DFT results

- V-Sn compound V3Sn [P4/mmm]: r2SCAN a 4.137 angstrom, c 3.520 angstrom
- barium vanadium fluoride (BaVF6) [R-3m]: r²SCAN+D3(BJ)-ATM highest spin moment of any atom 0.840 Bohr magnetons
- Y3GaS6 [Cmc21], Zn substituting for Ga, 1 in 4: r2SCAN substitutional energy 1.44 eV
- MgIn2Po4 [I-4], neutral missing In atom (V_In) (site 2 of 2), 35-atom cell: LAK calculated largest E_g near the Fermi energy 0.692 eV, calculated energy separation between the highest filled and lowest empty states 0.000 eV
- Ag-Au-In compound Ag2AuIn [P3m1], (11-20) facet, 4.5 Å film: PBEsol specific surface energy 0.88 J/m2
- Sc2CrF8 [C2/m], (110) surface, 10.2 Å film: r²SCAN+rVV10 specific surface energy 0.92 J/m2
- Ra3Mg2Sb4 [C2/m]: r²SCAN0 (remark: doubtful) calculated largest E_g near the Fermi energy 0.799 eV, calculated energy separation between the highest filled and lowest empty states 0.799 eV
- indium aluminum oxide (InAlO3) [Pnma], (100) facet, 7.9 Å film: HSE06 calculated energy gap 3.25 eV
- sodium silver thallium fluoride (NaAgTl2F6) [R3], Cl on the F site (Cl_F) (2-fold site), 1 in 18: SevenNet-l3i5+D3(BJ) (machine-learned potential) substitutional energy 1.45 eV
- Ga3BNP3 [Amm2], neutral missing Ga atom (V_Ga) (next to 1 N), 32-atom cell, from the pure elements: r²SCAN+rVV10+SOC (remark: doubtful: it includes the strain energy of another functional's geometry) formation energy 3.76 eV
- La8As3PS4 [R-3m], neutral H in an interstitial position (H_i), 32-atom cell: PBEsol DOS near E_F (about ±0.4 eV) 0.366 states/eV per atom
- As3Se2 [R-3m], neutral missing As atom (V_As) (3-fold site), 35-atom cell, As-rich: HSE06+D3(BJ) (remark: doubtful: it includes the strain energy of another functional's geometry) formation energy 0.52 eV
- Ti2FeIr [P4/mmm], neutral Fe vacancy, 32-atom cell: PBEsol+DMFT max. long-lived d moment (PM state) 0.631 Bohr magnetons, maximum instantaneous local moment of a d shell 1.773 Bohr magnetons
- ordered In3Se0.75S0.25 [R-3m]: r²SCAN+rVV10 (remark: doubtful: it includes the strain energy of another functional's geometry) excess enthalpy over a mechanical mixture of R-3m In3Se and R-3m In3S 1.944 meV atom⁻¹
- In2Ga3P2Sb3 (010) surface [Cm], 6.4 Å film: PBEsol+D3(BJ) (remark: doubtful: it includes the strain energy of another functional's geometry) specific surface energy 0.84 J/m2
- Ti2Ir2Co2ZnGa [P-4m2], Sc on the Ti site (Sc_Ti) (site 2 of 2), 1 in 8: PBEsol a 4.213 angstrom, c 5.928 angstrom, doped-site bond distance d_avg, averaged over the 8 nearest neighbours 2.626 angstrom, change in cell volume per atom 0.654 %
- ytterbium silicide (Yb3Si5) [P31m], Zn on the Si site (Zn_Si) (3-fold site), 1 in 15: HSE06 DOS near E_F (about ±0.4 eV) 0.413 states/eV per atom
- Pd-Au compound PdAu [Pmma], (100) facet, 9.3 Å film: optB88-vdW DOS near E_F (about ±0.2 eV) 0.869 states/eV per atom
- Hf2TiNi2 [Immm], (001) surface, 8.4 Å film: PBEsol specific surface energy 2.30 J/m2
- Mg2ZnCdS3Se [Amm2]: PBEsol static relative permittivity 8.3
- C54 TiSi2 [Fddd], (110) surface, 6.2 Å film: r2SCAN work function 4.91 eV; vs experiment: TiSi2 (Fddd): work function 3.95 eV
- molybdenum nitride (MoN) [Cmcm]: PBEsol volume per atom 9.8 Å³/atom; vs experiment: MoN (P63mc): volume 10.01 Å³/atom (diffraction)
- In4GaAs3Sb2 [Cm]: PBEsol bulk modulus B 51 GPa
- Mn-Ru-Ni-Ga compound MnRuNiGa [F-43m], (110) facet, 6.2 Å film: HSE06 calculated energy gap 0.00 eV